Simulation summary

Q: What does PET-OMat-S (machine-learned potential) give for a (11-20)-oriented TaZrC2 surface (R-3m, #166) (6.4 Å thick film)?
A: The surface energy σ is 3.00 J m-2.

Task: estimate the r2SCAN meta-GGA result for PbBaSO5 (Cm, #8).
Answer: direction-averaged hole mass mh (harmonic mean) 2.216 mₑ

Q: What does MACE-MPA-0 (machine-learned potential) give for substitutional phosphorus on the tellurium site (next to 2 Pd and 1 Pt) in PdPtTe2Se2 (Pm, #6) (1-in-8 replacement)?
A: The ΔE_sub is 0.61 eV.

Q: What does DFT (PBE) give for substitutional silicon on the germanium site (site 1 of 3) in Fe6TiGe6 (P6/mmm, #191) (with 16.7% silicon) (remark: doubtful)?
A: The lattice constant a is 4.966 Å and the atomic volume change ΔΩ/Ω0 is -2.730 %.

Task: estimate the DFT (PBEsol) result for Ti2CN (Cmmm, #65).
Answer: E_form -1.44 eV atom⁻¹

Q: What does HSE06 hybrid DFT give for PbTiO3 (lead titanium oxide) (Cmm2, #35) (at a (110) biaxial strain of +1%)?
A: The computed widest gap in the density of states around EF is 3.232 eV and the computed gap between the highest occupied and lowest unoccupied levels is 3.232 eV.

Task: estimate the AM05 result for a (010)-oriented Pt4Pd2Ge3 surface (Amm2, #38) (17.4 Å thick film) (remark: doubtful: it includes the strain energy of another functional's geometry).
Answer: surface energy σ 1.67 J m-2

Q: What does HSEsol give for a (110)-oriented zincblende boron antimonide surface (9.3 Å thick film)?
A: The ionization potential is 5.18 eV.

Task: estimate the DFT (PBEsol) result for zircon-type ScPO4 (I41/amd).
Answer: E_form -2.96 eV atom⁻¹

Task: estimate the DFT-LDA result for Ca4HfSn3O12 (P-1).
Answer: mean interatomic distance between hafnium and its 6 nearest neighbouring atoms 2.051 Å

As measured, ZnIn2S4 (R3m) has a volume of 22.65 Å³/atom (diffraction).
Task: estimate the PBE+D3 result for rhombohedral ZnIn2S4 (R3m).
Answer: atomic volume 23.2 Å^3/atom

Task: estimate the rSCAN result for the (110) surface of NiCu5 (P4/mmm) (3.6 Å film) (remark: doubtful: it includes the strain energy of another functional's geometry).
Answer: surface energy σ 1.87 J m-2

Q: What does DFT (PBEsol) give for neutral antisite germanium on the tin sublattice in ordered Si0.5Ge0.25Sn0.25 (R3m, #160) (periodic cell with 28 atoms)?
A: The computed gap between the highest occupied and lowest unoccupied levels is 0.000 eV.

Q: What does PBE+D3(BJ) give for ordered In0.5Ga1.5NAs (Amm2, #38)?
A: The D(E) averaged from about 0.4 eV below to about 0.4 eV above EF is 0.155 states/eV per atom.

Task: estimate the r2SCAN meta-GGA result for substitutional bismuth on the copper site in CuCo2S4 (copper cobalt sulfide) (I41/amd, #141) (1-in-4 replacement).
Answer: ΔE_sub 1.84 eV

Task: estimate the PET-OMat-S (machine-learned potential) result for a neutral lanthanum monovacancy in NiLaSi (I41md, #109) (30-atom host supercell, chemical potentials taken from the elemental phases).
Answer: formation energy E_f 3.93 eV